Calculated properties

At the r²SCAN level, iron dititanate (space group No. 63) shows a lattice constant a of 3.750 Å, a lattice constant b of 9.713 Å and a lattice constant c of 10.08 Å. In the lab, it shows a = 3.756, b = 9.812, c = 10.093 Å (diffraction, on the paper's own axes).
At the r2SCAN+D3(BJ) level, a Br(Se) center (next to 2 Ta and 1 Zr) in TaZr2Se6 (space group No. 2) (1 in 24) shows a lattice constant a of 3.674 Å, a lattice constant b of 7.683 Å, a lattice constant c of 8.445 Å, a mean distance from the doped site to its 3 nearest neighbours of 2.870 Å and a change in volume per atom of 0.456 %.
At the HSE level, GaAlLi2Se4 (space group No. 5) shows a lattice constant a of 8.300 Å, a lattice constant b of 10.80 Å, a lattice constant c of 5.872 Å, a density of 3.803 g/cm³, a mean distance to the nearest neighbour of 2.436 Å and a mean distance from Ga to its 4 nearest neighbours of 2.417 Å.
At the r²SCAN level, Sn3AuNa2 (space group No. 194) shows a lattice constant a of 9.681 Å and a lattice constant c of 7.553 Å. In experiments on it, a = 9.585, c = 7.516 Å (single crystal, single-crystal X-ray diffraction).